Simulation summary

Crystal	Space group	Case	Functional	Remark	Result	measured
GaTaO4	F-43m	-	DFT (PBEsol)	doubtful	hole mass (harmonic mean over directions) 3.516 m_e	-
Mg₂Zn₆S₅Se₃	P3m1, No. 156	-	hybrid DFT (HSE06)	-	calculated band gap 2.8 eV	-
TiP	R3m	-	DFT (r2SCAN)	-	density 4.220 g/cm³; mean distance to the nearest neighbour 2.463 Å; lattice constant a 3.477 Å; lattice constant c 17.78 Å; mean distance from the Ti site to its 6 nearest neighbours 2.496 Å	TiP (hexagonal, P63/mmc): density = 4.08 g/cm³ (298 K)
Mg₂Hg₂STe₃	R3m, No. 160	-	DFT (r2SCAN)	-	volume 32 Å³/atom	-
Ta5NbS6	P-31m	-	DFT (r2SCAN)	-	formation energy -0.9 eV/atom	-
Ag₂HgSnS₃Te	Cm, No. 8	-	DFT (PBEsol)	-	volume 26 Å³/atom	-
VAu₄	I4/m, No. 87	-	AM05	not the ground state	density of states within about 0.2 eV of the Fermi level 0.996 states/eV per atom; spin polarisation near the Fermi level 71.57 %; largest spin moment on one atom 1.763 μB	ordered moment = 1 μB (for V, pulsed-field magnetization)
Kr	Pm-3n	-	DFT (LDA)	-	volume 40 Å³/atom	-
MgCd3Se2Te2	Cmm2	-	PBEsol+D3	-	mean electron effective mass 0.10 m_e	-
Ga₂BP₃	Cmc2₁, No. 36	uniaxial [010] strain of +0.75%	PET-OMAD-S (machine-learned potential)	-	volume 17 Å³/atom	-
ZrTiPt	P4/nmm, No. 129	-	DFT (r2SCAN)	-	volume 18 Å³/atom	-
TiPdSn	P6₃/mmc, No. 194	-	DFT (r2SCAN)	-	density of states within about 0.2 eV of the Fermi level 0.846 states/eV per atom; Drude plasma energy (mean over directions) 4.394 eV; Drude plasma energy (in the basal plane) 2.982 eV; Drude plasma energy (along c) 6.335 eV; resistivity times mean free path, ρλ (mean over directions) 9.896 10⁻¹⁶ Ω m²; resistivity times mean free path, ρλ (in the basal plane) 21.76 10⁻¹⁶ Ω m²	-